{"compound": "AgMg2InS4", "space_group": "#8", "method": "the study of doping limits (r²SCAN, against HSE06's band edges)", "n-type Fermi-level pinning position below the conduction band edge [eV]": 0.24, "p-type doping limit above the VBM [eV]": 0.44, "larger of the doping-limit offsets E_C − E_lim(n) and E_lim(p) − E_V [eV]": 0.44}
{"compound": "L12 NdPt3", "lab value": "volume = 16.72 Å³/atom (diffraction)", "method": "DFT-LDA", "volume per atom [Å³/atom]": 17.3}
{"compound": "PdTlAs", "space_group": "#12", "method": "r2SCAN meta-GGA", "heat of formation [eV atom⁻¹]": -0.24}
{"compound": "Na8Tl7Ni8GeF48", "space_group": "#5", "method": "HSE06 hybrid DFT", "volume per atom [Å³/atom]": 14.3}
{"compound": "TaNi9Sb2", "space_group": "#123", "method": "r2SCAN meta-GGA", "mean formation energy of a set of vacancies [eV]": 0.60}
{"compound": "YNbN2", "space_group": "#194", "system": "neutral nitrogen-site vacancy", "method": "r2SCAN meta-GGA", "net magnetic moment of the vacancy supercell relative to the pristine supercell [Bohr magnetons]": 1.01}
{"compound": "ordered Sc0.5Al0.5N", "space_group": "#26", "method": "HSE06 hybrid DFT", "volume per atom [Å³/atom]": 12.1}
{"compound": "NbW", "space_group": "#65", "method": "r2SCAN meta-GGA", "D_calc [g/cm3]": 13.72, "signed distance to the hull of all other phases (positive above) [meV per atom]": 18, "energy of cohesion [eV atom⁻¹]": 7.24, "N(E_F) [per eV per atom]": 0.60}
{"compound": "CuGeAsSe", "space_group": "Pmn21", "system": "(110) surface", "method": "r2SCAN meta-GGA", "VBM depth below vacuum [eV]": 5.06}
{"compound": "lisitsynite (KSi2BO6)", "method": "r2SCAN meta-GGA", "self-trapped hole level depth [eV]": 2.71, "hole self-trapping energy [eV]": 1.048}
{"compound": "Cu3Se2S", "space_group": "#63", "method": "r2SCAN meta-GGA", "D_calc [g/cm3]": 5.69, "signed distance to the hull of all other phases (positive above) [meV per atom]": -6, "energy of cohesion [eV atom⁻¹]": 3.52, "N(E_F) [per eV per atom]": 0.32}
{"compound": "SrV4O10", "space_group": "#2", "method": "r²SCAN+rVV10", "heat of formation [eV atom⁻¹]": -2.79}
{"compound": "Rh3Pb2S2(0001) surface", "space_group": "#166", "system": "sites: 1", "method": "RPA, on RPBE's structures", "adsorption energy ΔE_ads of S at the random-phase approximation (RPA) level [eV]": -0.95}
{"compound": "Zn2Fe(PO4)2", "space_group": "#14", "method": "r²SCAN+U", "net magnetization [Bohr magnetons per atom]": 0.00}
{"compound": "HfSe", "space_group": "#187", "method": "r2SCAN meta-GGA", "D_calc [g/cm3]": 11.06, "signed distance to the hull of all other phases (positive above) [meV per atom]": -61, "energy of cohesion [eV atom⁻¹]": 5.78, "N(E_F) [per eV per atom]": 0.06}
{"compound": "Y8TiV7O32", "space_group": "#82", "method": "B3LYP", "remark": "the magnetic order is undecided", "maximum atomic magnetic moment μ_max [Bohr magnetons]": 0.19, "saturation magnetic polarisation J_s [T]": 0.02}
{"compound": "Sc16RuAl47", "space_group": "#139", "method": "r2SCAN meta-GGA", "heat of formation [eV atom⁻¹]": -0.49}
{"compound": "MnVO4", "space_group": "#15", "method": "r2SCAN meta-GGA", "heat of formation [eV atom⁻¹]": -2.34}
{"compound": "LiNiN", "space_group": "#26", "method": "r2SCAN meta-GGA", "D_calc [g/cm3]": 3.46, "energy of cohesion [eV atom⁻¹]": 3.79}
{"compound": "Na2Sn2Se3", "space_group": "I213", "method": "r2SCAN meta-GGA", "volume per atom [Å³/atom]": 27.4}
{"compound": "Sc2Mn3RhSi4", "space_group": "#115", "method": "r2SCAN meta-GGA", "volume per atom [Å³/atom]": 15.0}
{"compound": "BiScSe3(001) surface", "space_group": "#62", "method": "r2SCAN meta-GGA", "surface energy per unit area [J m-2]": 0.12}
{"compound": "Ni31In", "space_group": "#139", "method": "r2SCAN meta-GGA", "shear modulus of elasticity [GPa]": 95, "Young's modulus (Y) [GPa]": 247}
{"compound": "BeB2C2", "space_group": "#59", "method": "HSE06 hybrid DFT", "net magnetization [Bohr magnetons per atom]": 0.00}